Mg₂₅K₄ [I-43m, #217] was studied in r2SCAN, where its total magnetic moment per atom equals 0.00 μB/atom. Within r2SCAN+rVV10, BiCuLiCs [P-3m1, #164] (remark: the magnetic order is undecided) is found to have a total magnetic moment per atom of 0.06 μB/atom. NbCoO₄ [P2/c, #13] was studied in r2SCAN, where its mean atomic volume equals 10.0 Å^3/atom. Experiment gives NbCoO4 (C2/m) a volume of 11.76 Å³/atom (diffraction). Within r2SCAN, the (112) surface of Ba4V2O8Te [I-42d] (remark: perhaps lowered by a distortion) is found to have a surface energy γ of 0.54 J/m^2. Within r2SCAN+U, MnNi₃O₄ [I4/mmm, #139] is found to have a maximum local moment m_max of 4.16 μB, a saturation magnetization of 0.00 T and an energy by which FM order is favored over the best competing order of -87 meV per magnetic atom. Nb₃CsO₈ [Cmcm, #63] was studied in HSE06, where its total magnetic moment per atom equals 0.00 μB/atom. In₂Mg₂₉Te₃₂ [P-42m, #111] was studied in r2SCAN+rVV10, where its ΔHf equals -0.96 eV/atom. Within r2SCAN, the (105) surface of SmCo2Si2 [I4/mmm] (no spin) is found to have a surface energy γ of 1.93 J/m^2. Within r2SCAN+rVV10, Sc₈Rb₃S₁₂ [C2/m, #12] is found to have a total magnetic moment per atom of 0.00 μB/atom. Within r2SCAN, Sc2Fe2Br [P63/mmc] is found to have a ΔHf of -0.48 eV/atom. Within r2SCAN+rVV10, InCuSe₂ [C2/c, #15] is found to have a total magnetic moment per atom of 0.00 μB/atom. Within r2SCAN, AlMg₆O₈ [Fm-3m, #225] is found to have a mean atomic volume of 9.7 Å^3/atom.